C5H7Cl2NO2 (P21/c): theory against experiment

Volume
- calculated, r2SCAN+rVV10: 10.82 Å³/atom
- experiment: 11.33 Å³/atom (173 K, diffraction)